Computed values

At the DFT-LDA level, GeSi2N4 (P21/m) (+2% biaxial strain in the (001) plane) shows a lattice constant a of 7.845 Å, a lattice parameter b of 3.005 Å, a unit-cell edge length c of 7.670 Å, a crystal density of 3.940 g cm⁻³, an average nearest-neighbor distance ⟨dNN⟩ of 1.745 Å and a minimum distance from Si to its nearest neighbors of 1.723 Å.
According to DFT (PBE), Fe4LuC4 (P4_2/n, #86) has a lattice constant a of 6.910 Å and a unit-cell edge length c of 3.583 Å.
At the DFT (PBEsol) level, SiO2 (I4/mmm, #139) (at 9 GPa) shows a lattice constant a of 8.732 Å, a unit-cell edge length c of 5.214 Å, a crystal density of 2.007 g cm⁻³, an average nearest-neighbor distance ⟨dNN⟩ of 1.581 Å, a minimum distance from O to its nearest neighbors of 1.578 Å and a longest center-to-vertex distance in the O coordination polyhedron of 1.588 Å. Experiment gives SiO2 (hexagonal quartz-like) at ambient pressure a density of 2.65 g/cm³.
According to DFT (PBEsol), ordered Sn0.0625Ge0.1875Si0.75 (Cm, #8) (+1.6% biaxial strain in the (100) plane) has a lattice constant a of 17.01 Å, a lattice parameter b of 3.983 Å, a unit-cell edge length c of 13.20 Å, a crystal density of 3.218 g cm⁻³, an average nearest-neighbor distance ⟨dNN⟩ of 2.386 Å and a minimum distance from Ge to its nearest neighbors of 2.389 Å.
At the DFT (PBEsol) level, WTi4C5 (R-3m, #166) shows a lattice constant a of 3.037 Å, a unit-cell edge length c of 37.38 Å, a crystal density of 7.265 g cm⁻³, an average nearest-neighbor distance ⟨dNN⟩ of 2.145 Å, a minimum distance from Ti to its nearest neighbors of 2.136 Å and a longest center-to-vertex distance in the Ti coordination polyhedron of 2.161 Å.
At the r2SCAN meta-GGA level, Ca6As3Br2Cl (P31m, #157) shows a lattice constant a of 7.595 Å, a unit-cell edge length c of 7.499 Å, a crystal density of 2.928 g cm⁻³ and an average nearest-neighbor distance ⟨dNN⟩ of 2.875 Å.
At the DFT (PBE) level, ordered In0.75Al0.25 (P-6m2, #187) shows a lattice constant a of 3.279 Å, a unit-cell edge length c of 10.62 Å, a crystal density of 6.237 g cm⁻³ and an average nearest-neighbor distance ⟨dNN⟩ of 3.139 Å.
According to r²SCAN+D3(BJ), beta-P4S5 has a lattice constant a of 6.363 Å, a lattice parameter b of 10.85 Å, a unit-cell edge length c of 6.599 Å, a crystal density of 2.305 g cm⁻³, an average nearest-neighbor distance ⟨dNN⟩ of 2.107 Å and a conventional unit cell angle β of 115.9 °. In the lab, it shows a density of 2.26 g/cm³ (β, single crystal, X-ray density, X-ray diffraction).
According to DFT (PBEsol), PdPt3Si4 (Pmc2_1, #26) (-1.5% uniaxial strain along [100]) has a lattice constant a of 3.519 Å, a lattice parameter b of 11.98 Å, a unit-cell edge length c of 5.600 Å, a crystal density of 11.31 g cm⁻³, an average nearest-neighbor distance ⟨dNN⟩ of 2.427 Å and a minimum distance from Pd to its nearest neighbors of 2.437 Å.
At the r2SCAN meta-GGA level, siderite (FeCO3) (+1.5% uniaxial strain along [1-100]) shows a lattice constant a of 4.751 Å, a unit-cell edge length c of 14.92 Å, a crystal density of 3.999 g cm⁻³, an average nearest-neighbor distance ⟨dNN⟩ of 1.458 Å, a minimum distance from O to its nearest neighbors of 1.291 Å and a longest center-to-vertex distance in the O coordination polyhedron of 1.292 Å. In the lab, unstrained FeCO3 (calcite type, R-3c) shows a density of 3.96 g/cm³. In the lab, unstrained FeCO3 (siderite, R-3c) shows a = 4.72, c = 15.46 Å.
At the DFT (PBEsol) level, Al2NP (P3m1, #156) (-1% biaxial strain in the (0001) plane) shows a lattice constant a of 3.422 Å, a unit-cell edge length c of 5.807 Å, a crystal density of 2.789 g cm⁻³, an average nearest-neighbor distance ⟨dNN⟩ of 2.019 Å, a minimum distance from N to its nearest neighbors of 1.899 Å and a longest center-to-vertex distance in the N coordination polyhedron of 2.035 Å.
At the DFT (PBEsol) level, Ni3PtCo3 (R3m, #160) (-2% uniaxial strain along [0001]) shows a lattice constant a of 2.553 Å, a unit-cell edge length c of 41.60 Å, a crystal density of 11.63 g cm⁻³, an average nearest-neighbor distance ⟨dNN⟩ of 2.432 Å, a minimum distance from Ni to its nearest neighbors of 2.405 Å and a longest center-to-vertex distance in the Ni coordination polyhedron of 2.614 Å.
According to rev-vdW-DF2, GeSiC2 (P-6m2) has a lattice constant a of 3.167 Å, a unit-cell edge length c of 7.081 Å, a crystal density of 3.368 g cm⁻³ and an average nearest-neighbor distance ⟨dNN⟩ of 1.829 Å.
At the DFT (PBE) level, Na3Cl2I (P-3m1, #164) (+2.4% biaxial strain in the (0001) plane) shows a lattice constant a of 4.328 Å, a unit-cell edge length c of 10.14 Å, a crystal density of 2.693 g cm⁻³, an average nearest-neighbor distance ⟨dNN⟩ of 2.980 Å, a minimum distance from Na to its nearest neighbors of 2.938 Å and a longest center-to-vertex distance in the Na coordination polyhedron of 3.186 Å.
According to DFT (PBEsol), CuCoBa2O6 (P-3m1, #164) (-4.5% uniaxial strain along [0001]) has a lattice constant a of 5.670 Å, a unit-cell edge length c of 4.594 Å, a crystal density of 6.403 g cm⁻³, an average nearest-neighbor distance ⟨dNN⟩ of 2.060 Å, a minimum distance from Co to its nearest neighbors of 1.861 Å and a longest center-to-vertex distance in the Co coordination polyhedron of 1.861 Å.
According to DFT (PBE), ordered Cd0.5Hg0.5S0.5Te0.5 (P3m1, #156) (+0.5% uniaxial strain along [0001]) has a lattice constant a of 4.451 Å, a unit-cell edge length c of 7.322 Å, a crystal density of 6.248 g cm⁻³, an average nearest-neighbor distance ⟨dNN⟩ of 2.650 Å, a minimum distance from Cd to its nearest neighbors of 2.553 Å and a longest center-to-vertex distance in the Cd coordination polyhedron of 2.806 Å.
According to r2SCAN meta-GGA, WTiO4 (I-4m2, #119) (-1.5% biaxial strain in the (001) plane) has a lattice constant a of 3.843 Å, a unit-cell edge length c of 8.667 Å, a crystal density of 7.673 g cm⁻³, an average nearest-neighbor distance ⟨dNN⟩ of 1.923 Å, a minimum distance from O to its nearest neighbors of 1.922 Å and a longest center-to-vertex distance in the O coordination polyhedron of 2.116 Å.
At the DFT-LDA level, delafossite PdCoO2 (R-3m) (-1% biaxial strain in the (0001) plane) shows a lattice constant a of 2.759 Å, a unit-cell edge length c of 17.59 Å, a crystal density of 8.477 g cm⁻³, an average nearest-neighbor distance ⟨dNN⟩ of 1.888 Å, a minimum distance from Co to its nearest neighbors of 1.861 Å and a longest center-to-vertex distance in the Co coordination polyhedron of 1.861 Å. Experiment gives unstrained PdCoO2 (3R delafossite, R-3m) a = 2.83, c = 17.73 Å (300 K).
At the DFT-LDA level, HfSiC2 (Cm) (-2% biaxial strain in the (001) plane) shows a lattice constant a of 26.31 Å, a lattice parameter b of 3.137 Å, a unit-cell edge length c of 5.605 Å, a crystal density of 8.428 g cm⁻³, an average nearest-neighbor distance ⟨dNN⟩ of 1.951 Å and a minimum distance from Hf to its nearest neighbors of 2.070 Å.
According to r2SCAN meta-GGA, rhombohedral FeBiO3 (R3c, #161) (+0.75% biaxial strain in the (0001) plane) has a lattice constant a of 5.616 Å, a unit-cell edge length c of 13.77 Å, a crystal density of 8.287 g cm⁻³, an average nearest-neighbor distance ⟨dNN⟩ of 2.018 Å, a minimum distance from Bi to its nearest neighbors of 2.281 Å and a longest center-to-vertex distance in the Bi coordination polyhedron of 2.515 Å. In the lab, unstrained FeBiO3 (R3c) shows a density of 8.4 g/cm³. In the lab, unstrained FeBiO3 (rhombohedral, R3c) shows a = 5.578, c = 13.862 Å (powder, XRD Rietveld).
At the DFT (PBEsol) level, ordered Sb2Se1.5Te1.5 (C2, #5) shows a lattice constant a of 10.59 Å, a lattice parameter b of 7.774 Å, a unit-cell edge length c of 7.342 Å, a crystal density of 6.298 g cm⁻³, an average nearest-neighbor distance ⟨dNN⟩ of 2.740 Å and a conventional unit cell angle β of 105.0 °.
According to r2SCAN meta-GGA, GaScGeSiO7 (P1, #1) (-1% biaxial strain in the (001) plane) has a lattice constant a of 4.759 Å, a lattice parameter b of 5.128 Å, a unit-cell edge length c of 5.332 Å, a crystal density of 4.440 g cm⁻³, an average nearest-neighbor distance ⟨dNN⟩ of 1.735 Å and a minimum distance from Ga to its nearest neighbors of 1.896 Å.
According to DFT (PBE), FeMnBi2O6 (P4/mmm, #123) (at 4 GPa) has a lattice constant a of 3.832 Å, a unit-cell edge length c of 7.750 Å, a crystal density of 9.116 g cm⁻³, an average nearest-neighbor distance ⟨dNN⟩ of 2.074 Å, a minimum distance from Mn to its nearest neighbors of 1.916 Å and a longest center-to-vertex distance in the Mn coordination polyhedron of 1.917 Å.
At the DFT (PBEsol) level, Al2CoRu (P4/mmm, #123) (at 9 GPa) shows a lattice constant a of 2.870 Å, a unit-cell edge length c of 5.729 Å, a crystal density of 7.528 g cm⁻³, an average nearest-neighbor distance ⟨dNN⟩ of 2.468 Å, a minimum distance from Al to its nearest neighbors of 2.452 Å and a longest center-to-vertex distance in the Al coordination polyhedron of 2.976 Å.
At the DFT (PBE) level, ZrSr2O4 (Pbam, #55) (-1% biaxial strain in the (010) plane) shows a lattice constant a of 6.028 Å, a lattice parameter b of 10.47 Å, a unit-cell edge length c of 3.370 Å, a crystal density of 5.162 g cm⁻³, an average nearest-neighbor distance ⟨dNN⟩ of 2.230 Å and a minimum distance from Sr to its nearest neighbors of 2.492 Å.
At the PBE+U level, CoHf2O5 (Cmcm) shows a lattice constant a of 3.974 Å, a lattice parameter b of 10.35 Å and a unit-cell edge length c of 10.52 Å.
At the r2SCAN meta-GGA level, Cr3LiO8 (Pnnm, #58) (+2% uniaxial strain along [001]) (remark: not the ground state) shows a lattice constant a of 6.172 Å, a lattice parameter b of 8.152 Å, a unit-cell edge length c of 5.556 Å, a crystal density of 3.456 g cm⁻³, an average nearest-neighbor distance ⟨dNN⟩ of 1.691 Å and a minimum distance from Cr to its nearest neighbors of 1.572 Å.
According to DFT (PBEsol), L10 PtCo (P4/mmm, #123) (no spin) has a lattice constant a of 2.647 Å, a unit-cell edge length c of 3.579 Å, a crystal density of 16.83 g cm⁻³ and an average nearest-neighbor distance ⟨dNN⟩ of 2.589 Å. When PtCo (P4/mmm) is measured, a = 2.691, c = 3.684 Å (diffraction). When PtCo (phase not stated) is measured, the density is 15.7 g/cm³ (X-ray density).
At the r2SCAN meta-GGA level, Ru4Cu3Al3 (C2/m) shows a lattice constant a of 14.91 Å, a lattice parameter b of 2.974 Å, a unit-cell edge length c of 5.969 Å, a crystal density of 8.674 g cm⁻³, an average nearest-neighbor distance ⟨dNN⟩ of 2.511 Å and a conventional unit cell angle β of 102.1 °.
At the DFT (PBEsol) level, orthorhombic CaBr2 shows a lattice constant a of 6.506 Å, a lattice parameter b of 6.850 Å, a unit-cell edge length c of 4.304 Å, a crystal density of 3.460 g cm⁻³, an average nearest-neighbor distance ⟨dNN⟩ of 2.871 Å and a minimum distance from Ca to its nearest neighbors of 2.871 Å. Measurements on it find a = 6.584, b = 6.871, c = 4.342 Å (diffraction, on the paper's own axes) and a density of 3.353 g/cm³ (orthorhombic, 298 K).
According to r2SCAN meta-GGA, Ta3LuO9 (P2_1/m, #11) has a lattice constant a of 5.205 Å, a lattice parameter b of 7.421 Å, a unit-cell edge length c of 8.229 Å, a crystal density of 9.013 g cm⁻³, an average nearest-neighbor distance ⟨dNN⟩ of 1.958 Å and a conventional unit cell angle β of 92.53 °.
According to DFT (PBE), Ni3CoSi8 (P4/mmm, #123) (+2% biaxial strain in the (001) plane) has a lattice constant a of 3.911 Å, a unit-cell edge length c of 10.53 Å, a crystal density of 4.739 g cm⁻³, an average nearest-neighbor distance ⟨dNN⟩ of 2.344 Å, a minimum distance from Co to its nearest neighbors of 2.343 Å and a longest center-to-vertex distance in the Co coordination polyhedron of 2.343 Å.